Computed values

Q: What does PBE give for trigonal zirconium hafnium nitride (Zr$_{2}$HfN$_{3}$) (P$\bar{3}$m1, No. 164)?
A: The density of electronic states g(E) within roughly 0.2 eV on either side of the Fermi level is 0.302 states/eV per atom.

Task: estimate the PBE+U result for hexagonal Eu-Co-Ga compound EuCo$_{6}$Ga$_{6}$ (P6/mmm, No. 191).
Answer: unit-cell parameter a 5.077 angstrom and lattice constant c 8.202 angstrom

As measured, unstrained BaTe (Fm-3m) has a density of 5.13 g/cm³ (298 K).
Task: estimate the PBE result for rock-salt barium telluride (-1.2% [001] uniaxial strain).
Answer: mass per unit volume 4.985 g cm⁻³, average distance from each atom to its closest neighbor 3.502 angstrom, minimum first-shell coordination distance d$_{min}$ of Ba 3.502 angstrom, maximum distance from Ba to its first-shell neighbors 3.550 angstrom and average transverse strain 0.146 %

Task: estimate the vdW-DF-cx result for hexagonal niobium tungsten selenide (NbWSe$_{4}$) (P$\bar{6}$m2, No. 187).
Answer: E$_{f}$ -0.70 eV per atom

Task: estimate the MACE-MPA-0 (machine-learned potential) result for orthorhombic Fe-Pt-Pd-Ni compound FePtPdNi (Pmm2, No. 25) (+3.6% equibiaxial strain in (001)).
Answer: volume per atom 14.1 A^3/atom

Task: estimate the PBE result for trigonal Ru-Ni-Al compound RuNi$_{2}$Al$_{6}$ (P$\bar{3}$m1, No. 164).
Answer: E$_{f}$ -0.39 eV per atom

Task: estimate the PBEsol result for HfNbCr2Mo4 (P4/mmm) (+2% uniaxial strain along [001]).
Answer: energy difference ΔE with respect to the unstrained lattice 5.329 meV atom⁻¹ and tension-positive uniaxial stress 5.813 GPa

Q: What does SevenNet-l3i5 (machine-learned potential) give for ε-Hf$_{3}$N$_{2}$ (-2% equibiaxial strain in (0001))?
A: The energy difference ΔE with respect to the unstrained lattice is 12.79 meV atom⁻¹ and the average of the two in-plane principal stresses (tension taken as positive) is -7.460 GPa.

In experiments on unstrained Zr3GeO8 (I-42m), the volume is 10.91 Å³/atom (diffraction).
Task: estimate the PET-MAD-S 1.6+D3(BJ) (machine-learned potential) result for Zr3GeO8 (Pmmm) (+2% uniaxial strain along [010]).
Answer: volume per atom 12.1 A^3/atom

Task: estimate the PET-OMat-S (machine-learned potential) result for trigonal barium magnesium phosphide (BaMg$_{2}$P$_{2}$) (P$\bar{3}$m1, No. 164).
Answer: volume per atom 25.5 A^3/atom

Q: What does MACE-MPA-0 (machine-learned potential) give for tetragonal hafnium zirconium titanium oxide (Hf$_{2}$ZrTiO$_{8}$) (P$\bar{4}$2m, No. 111) (-1.2% equibiaxial strain in (001))?
A: The volume per atom is 10.9 A^3/atom.

Task: estimate the rev-vdW-DF2 result for tetragonal GeZrO$_{3}$ (I4/m, No. 87) (under an applied pressure of 0.5 GPa) (remark: doubtful).
Answer: orientationally averaged effective hole mass (harmonic average) 1.726 mₑ

Q: What does r2SCAN give for trigonal Nb$_{2}$Si$_{3}$C$_{3}$Sn$_{2}$ (P3m1, No. 156) (remark: doubtful: it includes the strain energy of another functional's geometry)?
A: The E$_{f}$ is 0.42 eV per atom.

Task: estimate the PBE+D3(BJ) result for hexagonal WReS$_{2}$Te$_{2}$ (P$\bar{6}$m2, No. 187).
Answer: E$_{f}$ -0.19 eV per atom

Q: What does PET-OMAD-S (machine-learned potential) give for monoclinic Cd$_{3}$ZnSSe$_{3}$ (Cm, No. 8) (+2% equibiaxial strain in (001))?
A: The energy difference ΔE with respect to the unstrained lattice is 4.318 meV atom⁻¹ and the average of the two in-plane principal stresses (tension taken as positive) is 1.336 GPa.

Task: estimate the r2SCAN result for a sheet of HfSTe (+0.5% biaxial strain in its plane).
Answer: ionisation energy 4.94 eV